{"compound": "AlNaK2H6", "space_group": "Fm-3m, #225", "method": "HSE06+D3", "magnetic moment per atom [Bohr magnetons per atom]": 0.0}
{"compound": "ZnBiF6", "space_group": "P4/m, #83", "method": "r²SCAN+rVV10", "cell volume per atom [Å3/atom]": 17}
{"compound": "CdCaO2", "space_group": "R-3m, #166", "method": "HSE06 hybrid DFT", "calculated energy band gap [eV]": 3.4, "measured": "Cd0.5Ca0.5O (alloy, Fm-3m): optical gap = 2.83 eV"}
{"compound": "GaCl", "space_group": "Cmcm", "method": "rev-vdW-DF2", "calculated minimum vertical gap between the valence and conduction bands [eV]": 1.84}
{"compound": "SbAsF6", "space_group": "Pm, #6", "method": "r2SCAN meta-GGA", "cell volume per atom [Å3/atom]": 17}
{"compound": "CaCsHCl2", "space_group": "P4/mmm, #123", "method": "r²SCAN+rVV10", "magnetic moment per atom [Bohr magnetons per atom]": 0.0}
{"compound": "Zn5La", "space_group": "P6/mmm, #191", "method": "r2SCAN meta-GGA", "intrinsic resistivity at 300 K [uOhm cm]": 31}
{"compound": "Sn2KCl5", "space_group": "I4/mcm, #140", "method": "r²SCAN+rVV10", "remark": "with a line 90% as strong at 125 cm⁻¹", "position of the strongest Raman peak between 120 and 400 cm⁻¹ [cm⁻¹]": 227}
{"compound": "BiBaI", "space_group": "P4/nmm, #129", "method": "r²SCAN+rVV10", "density [g/cm3]": 6.76, "energy relative to competing phases [meV per atom]": 12, "E_coh per atom [eV per atom]": 3.54, "density of states at the Fermi level [per eV per atom]": 0.14}
{"compound": "RbOCN", "space_group": "Cm", "method": "r²SCAN+rVV10", "bulk modulus K [GPa]": 20}
{"compound": "BiBO3", "space_group": "R-3c, #167", "method": "HSE06 hybrid DFT", "calculated minimum vertical gap between the valence and conduction bands [eV]": 4.50, "density [g/cm3]": 6.83, "energy relative to competing phases [meV per atom]": 21}
{"compound": "BiCsF4", "space_group": "P21, #4", "method": "rev-vdW-DF2", "cell volume per atom [Å3/atom]": 20}
{"compound": "ZnAs2", "space_group": "P21/c", "method": "HSE06 hybrid DFT", "calculated energy band gap [eV]": 0.9, "measured": "band gap = 0.98 eV (300 K, exciton line in transmission plus binding energy)"}
{"compound": "TbNa2RbCl6", "space_group": "R3, #146", "method": "DFT (PBEsol)", "density [g/cm3]": 2.94}
{"compound": "NaAsTe2", "space_group": "Cc, #9", "method": "r²SCAN+rVV10", "calculated Kane energy parameter of the lowest vertical band-to-band transition [eV]": 0.46, "calculated absorption onset relative to the band gap [eV]": 0.41}
{"compound": "ZrSCl", "space_group": "Pmmn, #59", "method": "r²SCAN+rVV10, from the optical spectrum", "conduction-electron plasma energy [eV]": 4.14}